First-principles data

rev-vdW-DF2 predicts that nickel-site aluminum in rhombohedral Mg2Ni3B in R-3m (sublattice concentration 1/12) (remark: doubtful: it includes the strain energy of another functional's geometry) has a substitutional energy of 0.1 eV.
optB88-vdW predicts that a neutral indium-on-scandium antisite (site 1 of 2) in hexagonal Sc4InGeC2 in P-6m2 (cell size N_atoms = 32) has a near-Fermi-level density of states (DOS, window half-width ≈ 0.4 eV) of 0.421 states/eV per atom.
r2SCAN meta-GGA gives a neutral Sb-on-Ga antisite in Nb5GaSb2 in C2/c (32-atom cell) a near-Fermi-level density of states (DOS, window half-width ≈ 0.4 eV) of 0.546 states/eV per atom.
vdW-DF3-opt2 gives beta-MoB a near-Fermi-level density of states (DOS, window half-width ≈ 0.2 eV) of 0.450 states/eV per atom and a mean Fermi velocity ⟨v_F⟩ of 5.744 10⁵ m/s.
DFT-LDA gives a neutral cobalt-on-palladium antisite in PdCoO2 delafossite (28-atom simulation cell, with respect to the elemental phases) (remark: doubtful: it includes the strain energy of another functional's geometry) a defect formation enthalpy ΔH_f of 0.7 eV.
DFT (PBEsol) gives chromium-site nickel in tetragonal CrCuAl2 in P4/mmm (sublattice concentration 1/8) a near-Fermi-level density of states (DOS, window half-width ≈ 0.4 eV) of 0.544 states/eV per atom, a spin polarisation near the Fermi level of 0.49 %, a net spin magnetic moment per cell of 9.06 μ_B and a largest local spin magnetic moment μ_spin of 1.911 μ_B.
r2SCAN meta-GGA predicts that indium-site cadmium (site 1 of 2) in orthorhombic In4GaAlAs6 in C222 (sublattice concentration 1/8) has a substitutional energy of 1.0 eV.
r2SCAN meta-GGA predicts that rhodium-site palladium in tetragonal HfZrMoRh in P4mm (sublattice concentration 1/8) has a lattice parameter along the a axis of 3.298 Å, a lattice constant c of 6.584 Å, a mean dopant–neighbour distance over the 8 closest atoms of 2.878 Å and a per-atom volume change ΔV/V_0 of 0.335 %.
HSE03 predicts that a (11-20)-oriented surface of rhombohedral TlAsTe2 in R3m (8.3 Å thick film) has a computed band gap of 1.3 eV. As measured, bulk TlAsTe2 (amorphous) has an optical gap of 0.62 eV (300 K).
rev-vdW-DF2 predicts that orthorhombic Nb12Pd3In in Pmmm has a near-Fermi-level density of states (DOS, window half-width ≈ 0.4 eV) of 1.104 states/eV per atom.
HSE06 hybrid DFT predicts that orthorhombic Ti3CoIr2Rh3Al3 in Imm2 has a near-Fermi-level density of states (DOS, window half-width ≈ 0.4 eV) of 0.226 states/eV per atom and a mixing energy relative to TiIrRhAl and TiCoRhAl in the I-4m2 structure of 68.44 meV atom⁻¹.
HSE06 hybrid DFT gives Zr substituting for Sc in ScSi2TaO8 in I-4 (1 in 4) a computed ε(lowest unoccupied) − ε(highest occupied) of 0.000 eV, a net spin magnetic moment per cell of 1 μ_B and a largest local spin magnetic moment μ_spin of 0.136 μ_B.
HSE06 hybrid DFT gives a (110)-oriented surface of rutile-type RuO2 (9.5 Å thick film) a computed band gap of 0.0 eV. Experiment gives bulk RuO2 (P42/mnm) a band gap of 0 eV (a metal, no gap).
r2SCAN+SOC predicts that a (010)-oriented surface of monoclinic Ca3Co4Ga2 in C2/m (4.1 Å thick film) has a computed band gap of 0.0 eV.
PBEsol+DMFT predicts that a neutral vacant cobalt site in cubic Sc2CoGa in Fm-3m (cell size N_atoms = 32) (remark: not the ground state) has a largest paramagnetic-state d-shell local moment at long times of 1.420 μ_B and a maximum short-time (τ = 0) d-shell moment of 1.771 μ_B.
HSE06+D3 predicts that a nanosheet of monoclinic SnSSe in C2/c (number of layers: 3) has an E_vac − E_VBM of 6.8 eV.